First-principles data

Zn<sub>2</sub>STe in R3m, #160 (under uniaxial strain of -1% in the [0001] direction) was studied in PBEsol, where its C<sub>13</sub> equals 38.49 GPa, its C<sub>33</sub> equals 116.5 GPa, its C<sub>44</sub> equals 23.71 GPa, its strain energy equals 0.878 meV per atom, its tension-positive uniaxial stress equals -0.982 GPa and its Poisson's ratio (Hill) equals 0.307.
SnGe in P-3m1 was studied in PBEsol, where its C<sub>13</sub> equals 31.07 GPa, its C<sub>33</sub> equals 103.3 GPa, its C<sub>44</sub> equals 21.39 GPa, its Poisson's ratio (Hill) equals 0.311, its H<sub>V</sub> (empirical estimate) equals 3.227 GPa and its polycrystalline longitudinal sound velocity equals 3.746 km/s.
wurtzite cadmium sulfide in P6<sub>3</sub>mc, #186 was studied in PBEsol, where its C<sub>13</sub> equals 45.39 GPa, its C<sub>33</sub> equals 95.71 GPa, its C<sub>44</sub> equals 15.01 GPa, its Poisson's ratio (Hill) equals 0.371, its polycrystalline longitudinal sound velocity equals 4.188 km/s and its transverse acoustic velocity v<sub>T</sub> in polycrystalline form equals 1.893 km/s. In experiments on it, the C13 is 51 GPa, the C33 is 91.83 GPa (B4 (α-ZnS type), 300 K), the C44 is 15.04 GPa (wurtzite), the Poisson's ratio is 0.38, the longitudinal speed of sound is 4.5 km/s (300 K) and the transverse speed of sound is 1800 m/s (hexagonal, class 6mm, piezoelectrically stiffened shear mode v4D).
Within PBEsol, TiSi2C3 in P3m1 is found to have a C<sub>13</sub> of 92.90 GPa, a C<sub>33</sub> of 420.8 GPa, a C<sub>44</sub> of 32.94 GPa, a Poisson's ratio (Hill) of 0.322, a polycrystalline longitudinal sound velocity of 9.433 km/s and a transverse acoustic velocity v<sub>T</sub> in polycrystalline form of 4.830 km/s.
Within PBEsol, IrAl<sub>2</sub>Nb in P4/mmm, #123 is found to have a C<sub>13</sub> of 142.7 GPa, a C<sub>33</sub> of 258.0 GPa, a C<sub>44</sub> of 113.2 GPa, a direction-averaged Drude plasma frequency of 5.412 eV, a bare in-plane plasma frequency ω<sub>p</sub>,ab of 6.079 eV and an intraband plasma frequency ω<sub>p</sub> (E ∥ c) of 3.737 eV.
Within r²SCAN, Al3Ag in P4/mmm (on the lattice of Ru3Ag) is found to have a C<sub>13</sub> of 106.5 GPa, a C<sub>33</sub> of 238.3 GPa, a C<sub>44</sub> of 70.41 GPa, a direction-averaged Drude plasma frequency of 9.197 eV, a bare in-plane plasma frequency ω<sub>p</sub>,ab of 9.911 eV and an intraband plasma frequency ω<sub>p</sub> (E ∥ c) of 7.571 eV.
Within PBEsol, HgMg<sub>2</sub>SSe<sub>2</sub> in I-4m2, #119 is found to have a C<sub>13</sub> of 46.02 GPa, a C<sub>33</sub> of 55.58 GPa, a C<sub>44</sub> of 22.80 GPa, a Poisson's ratio (Hill) of 0.366, a polycrystalline longitudinal sound velocity of 3.905 km/s and a transverse acoustic velocity v<sub>T</sub> in polycrystalline form of 1.796 km/s.
Bi<sub>2</sub>Mg<sub>2</sub>Ca in P-3m1, #164 was studied in PBEsol, where its C<sub>13</sub> equals 21.38 GPa, its C<sub>33</sub> equals 62.48 GPa, its C<sub>44</sub> equals 26.12 GPa, its Poisson's ratio (Hill) equals 0.240, its polycrystalline longitudinal sound velocity equals 3.509 km/s and its transverse acoustic velocity v<sub>T</sub> in polycrystalline form equals 2.052 km/s.
hcp cadmium was studied in r²SCAN (remark: doubtful: it relaxed to a cell whose proportions differ from the given one's by over 8%), where its C<sub>13</sub> equals 36.87 GPa, its C<sub>33</sub> equals 41.56 GPa, its C<sub>44</sub> equals 13.36 GPa, its direction-averaged Drude plasma frequency equals 7.910 eV, its bare in-plane plasma frequency ω<sub>p</sub>,ab equals 7.742 eV and its intraband plasma frequency ω<sub>p</sub> (E ∥ c) equals 8.237 eV. As measured, Cd (P63/mmc) has a C13 of 40 GPa (single crystal), a C33 of 51.3 GPa (hexagonal, single crystal, 293 K, ultrasonic) and a C44 of 18.5 GPa (hexagonal, single crystal, 293 K, ultrasonic).
Within PBEsol, AlB2-type vanadium diboride (pressure: 15 GPa) is found to have a C<sub>13</sub> of 178.0 GPa, a C<sub>33</sub> of 595.4 GPa, a C<sub>44</sub> of 285.4 GPa, a Poisson's ratio (Hill) of 0.180, a polycrystalline longitudinal sound velocity of 11.64 km/s and a transverse acoustic velocity v<sub>T</sub> in polycrystalline form of 7.268 km/s.
Na in P63/mmc was studied in LDA, where its C<sub>13</sub> equals 4.16 GPa, its C<sub>33</sub> equals 17.94 GPa, its C<sub>44</sub> equals 2.58 GPa, its Poisson's ratio (Hill) equals 0.337, its polycrystalline longitudinal sound velocity equals 3.438 km/s and its transverse acoustic velocity v<sub>T</sub> in polycrystalline form equals 1.706 km/s. Experimentally, Na (Im-3m) has a transverse speed of sound of 1620 m/s, or 1.62 km/s. Experimentally, Na (bcc, Im-3m) has a Poisson's ratio of 0.34 (298 K, annealed) and a longitudinal speed of sound of 3310 m/s.
TaN (tantalum nitride) in P6<sub>3</sub>/mmc, #194 was studied in PBEsol, where its C<sub>13</sub> equals 193.4 GPa, its C<sub>33</sub> equals 672.4 GPa, its C<sub>44</sub> equals 230.0 GPa, its Poisson's ratio (Hill) equals 0.241, its polycrystalline longitudinal sound velocity equals 6.577 km/s and its transverse acoustic velocity v<sub>T</sub> in polycrystalline form equals 3.840 km/s.
Within PBEsol, Li<sub>3</sub>As (lithium arsenide) in P6<sub>3</sub>/mmc, #194 is found to have a C<sub>13</sub> of 2.81 GPa, a C<sub>33</sub> of 94.33 GPa, a C<sub>44</sub> of 22.12 GPa, a Poisson's ratio (Hill) of 0.164, a polycrystalline longitudinal sound velocity of 5.557 km/s and a transverse acoustic velocity v<sub>T</sub> in polycrystalline form of 3.522 km/s.
NaGe<sub>2</sub> in P-3m1, #164 was studied in LDA, where its C<sub>13</sub> equals 18.16 GPa, its C<sub>33</sub> equals 36.27 GPa, its C<sub>44</sub> equals 10.16 GPa, its Poisson's ratio (Hill) equals 0.289, its polycrystalline longitudinal sound velocity equals 3.824 km/s and its transverse acoustic velocity v<sub>T</sub> in polycrystalline form equals 2.082 km/s.
L10 GaTi was studied in r²SCAN, where its C<sub>13</sub> equals 91.16 GPa, its C<sub>33</sub> equals 204.8 GPa, its C<sub>44</sub> equals 116.7 GPa, its direction-averaged Drude plasma frequency equals 5.073 eV, its bare in-plane plasma frequency ω<sub>p</sub>,ab equals 5.354 eV and its intraband plasma frequency ω<sub>p</sub> (E ∥ c) equals 4.458 eV.
CuRuTa<sub>2</sub> in P4mm, #99 was studied in PBEsol, where its C<sub>13</sub> equals 192.2 GPa, its C<sub>33</sub> equals 324.8 GPa, its C<sub>44</sub> equals 116.0 GPa, its direction-averaged Drude plasma frequency equals 3.923 eV, its bare in-plane plasma frequency ω<sub>p</sub>,ab equals 4.144 eV and its intraband plasma frequency ω<sub>p</sub> (E ∥ c) equals 3.436 eV.